{"formula": "CdGeNa2S4", "sg": "Pmn21", "xc": "DFT-HSE06", "calculated band gap [eV]": 2.89}
{"formula": "CoPt2", "sg": "I4/mmm", "xc": "DFT-r2SCAN", "calculated band gap [eV]": 0.00}
{"formula": "Ge2Ni9Ta", "sg": "P4/mmm", "xc": "DFT-r2SCAN", "calculated band gap [eV]": 0.00}
{"formula": "GdHOS", "sg": "Pnma", "xc": "DFT-r2SCAN", "calculated band gap [eV]": 2.66}
{"formula": "HO7P2Tl", "sg": "P21/c", "xc": "r²SCAN+rVV10", "calculated band gap [eV]": 2.77}
{"formula": "Hg3CdSe4", "sg": "I-42m", "xc": "DFT-HSE06", "calculated band gap [eV]": 0.23}
{"formula": "AgInSeS", "sg": "I212121", "xc": "r²SCAN+rVV10", "calculated band gap [eV]": 0.61}
{"formula": "Ba16HfSn7S32", "sg": "P1", "xc": "DD-r²SCANH with spin-orbit coupling", "calculated band gap [eV]": 3.74}
{"formula": "BaMg2Ge2", "sg": "I4/mmm", "xc": "r²SCAN+rVV10", "calculated band gap [eV]": 0.00}
{"formula": "LiNaTe2Zn", "sg": "P3m1", "xc": "DFT-HSE06", "calculated band gap [eV]": 1.82}
{"formula": "orthorhombic Ca2Si", "xc": "DFT-HSE06", "calculated band gap [eV]": 0.66, "measured": "band gap 0.9 eV (298 K, from conductivity slope or optical absorption edge, not stated which)"}
{"formula": "O6SrTa2", "sg": "Pm-3", "xc": "DFT-HSE06", "calculated band gap [eV]": 3.58, "measured": "O6SrTa2 (orthorhombic, Pnma): band gap 4.4 eV"}
{"formula": "AgZnGaSe3", "sg": "Cc", "xc": "DFT-HSE06", "calculated band gap [eV]": 1.45}
{"formula": "HPSr", "sg": "R3m", "xc": "DFT-HSE06", "calculated band gap [eV]": 1.54}
{"formula": "CuV2S4", "sg": "P3m1", "xc": "r²SCAN+rVV10", "calculated band gap [eV]": 0.00, "measured": "CuV2S4 (spinel, Fd-3m): band gap 0 eV (a metal, no gap)"}
{"formula": "AgCuHgSe4Sn", "sg": "I-4", "xc": "DFT-HSE06", "calculated band gap [eV]": 0.25}
{"formula": "Al2As4Sr3", "sg": "C2/c", "xc": "HSE06 with spin-orbit coupling", "calculated band gap [eV]": 1.74}
{"formula": "B2BaSe6", "sg": "Cmce", "xc": "DFT-HSE06", "calculated band gap [eV]": 2.62}
{"formula": "InNaSn2", "sg": "P212121", "xc": "DFT-HSE06", "calculated band gap [eV]": 0.50}
{"formula": "CdMg2S3", "sg": "Cmc21", "xc": "DD-RSH-CAM with spin-orbit coupling", "calculated band gap [eV]": 4.57}
{"formula": "NbReSi", "sg": "Pnma", "case": "spin polarisation off", "xc": "DFT-r2SCAN", "calculated band gap [eV]": 0.00, "measured": "NbReSi (Ima2): band gap 0 eV (a metal, no gap)"}
{"formula": "rhombohedral LaFeO3", "sg": "R-3c", "xc": "DFT-HSE06", "calculated band gap [eV]": 3.73}
{"formula": "rhombohedral perovskite AlBiO3", "xc": "G0W0 with spin-orbit coupling", "calculated band gap [eV]": 3.95}
{"formula": "KCu3Te2", "sg": "C2/m", "xc": "DFT-HSE06", "calculated band gap [eV]": 1.36}
{"formula": "GaOTi2", "sg": "P63/mmc", "xc": "DFT-r2SCAN", "calculated band gap [eV]": 0.00}
{"formula": "ScHf3Si4", "sg": "Pmm2", "xc": "r²SCAN+rVV10", "calculated band gap [eV]": 0.00}
{"formula": "NaCl-type BiHo", "xc": "DFT-r2SCAN", "remark": "4f levels left out", "calculated band gap [eV]": 0.00, "measured": "band gap 0 eV (metallic, no gap)"}
{"formula": "CdLi4O3", "sg": "R-3m", "case": "start: r²SCAN", "xc": "GW (G₀W₀@r²SCAN)", "calculated band gap [eV]": 4.85}
{"formula": "Li2MnGeO4", "sg": "Pmn21", "xc": "r²SCAN+U", "calculated band gap [eV]": 3.00}
{"formula": "Ag2KS4Sb", "sg": "P3221", "xc": "DD-RSH-CAM with spin-orbit coupling", "calculated band gap [eV]": 2.31}
{"formula": "Be2Se3Zn", "sg": "Cc", "xc": "DD-r²SCANH with spin-orbit coupling", "calculated band gap [eV]": 3.89}
{"formula": "SSe2Tl2", "sg": "Cmc21", "xc": "DFT-HSE06", "calculated band gap [eV]": 0.82}